formula, symmetry, system, functional, remark, computed Eg^dir [eV], experiment
alpha-NaVO3, C2/c, -, hybrid DFT (HSE06), -, 4.842, "band gap = 3.1 eV (powder, 295 K, diffuse reflectance)"
ordered In0.5Al0.5N, P3m1, +0.5% [0001] uniaxial strain, HSE06@PBE, -, 2.008, "In0.5Al0.5N (alloy, wurtzite, P63mc): optical gap = 2.56 eV (film, sputtered on sapphire, degenerate n-type 10^20-10^21 cm-3, Burstein-Moss shifted)"
CaSnZr2O6, P4/mmm, -, HSE06@PBE, -, 3.929, -
ordered NaBiS1.5Te0.5, Cm, -, PBE0@PBE, -, 2.552, -
InGaSSe, -, "sheet, +0.5% biaxial strain in its plane", PBE0@PBE, -, 3.181, -
Ga2AlAs3, P3m1, -, WC, -, 0.404, -
Li6PBi, P-6m2, "biaxial ε∥ = +1.5%, (0001) plane", PBE0, -, 2.252, -
stannite-type Cu2ZnSiS4, -, -, rSCAN, -, 1.825, "Cu2ZnSiS4 (wurtz-stannite, Pmn21): smallest direct gap = 3.32 eV (300 K)"
HfSTe, -, isolated sheet, HSE06@PBE, -, 1.365, -
ordered Ga0.4Al0.6P0.8As0.2, Imm2, -, HSE03, -, 2.092, -
ordered Hf0.5Ti0.5SSe, -, "isolated sheet, +1.6% in-plane biaxial strain", HSE03, -, 0.902, -
Cs3Cl2Br, Immm, -2.4% uniaxial strain along [100], DFT-PBEsol, -, 4.511, -
TlAlF4, P4/mmm, "uniaxial strain ∥ [001]: +3%, transverse dimensions constant", HSE06@PBE, -, 5.481, -
TaSbO5, Pm, -, GW (G₀W₀@PBE), -, 3.678, -
Sr4ZrHf3O12, Pmmm, at 2 GPa, HSE03, -, 4.969, -
MgH2MoO5, P-1, +1% [001] uniaxial strain, DFT (LDA), -, 3.956, -
Ba2BiTaO6, R-3, +1% biaxial strain in the (0001) plane, DFT-PBE, -, 2.562, "Ba2BiTaO6 (R-3): band gap = 3.2 eV (film, 40 nm, optical absorption)"
ordered AlTa0.5Nb0.5O4, Cm, "biaxial ε∥ = -3%, (001) plane", HSE06@PBE, -, 5.488, -
ordered In2S2.5Se0.5, C2, -, HSE06@PBE, "doubtful: the step to a band edge, which was taken from another method's bands, may not hold here", 0.813, -
LaScBr4Cl2, Pm, +1.5% uniaxial strain along [001], HSEsol, -, 3.592, -
LuTaO4, P-4m2, at 1.5 gigapascals, GW (G₀W₀@PBE), "doubtful: the step to a band edge, which was taken from another method's bands, may not hold here", 2.531, -
AlBN2, R3m, "biaxial ε∥ = +0.5%, (0001) plane", GW (G₀W₀@PBE), -, 5.533, -
ordered Zr0.25Ti0.75S2, -, isolated sheet, hybrid DFT (HSE06), -, 1.044, -
ZnO, P4_2/mnm, -, HSE06@PBE, -, 2.468, "ZnO (adamantine, P63mc): band gap = 3.3 eV (300 K)"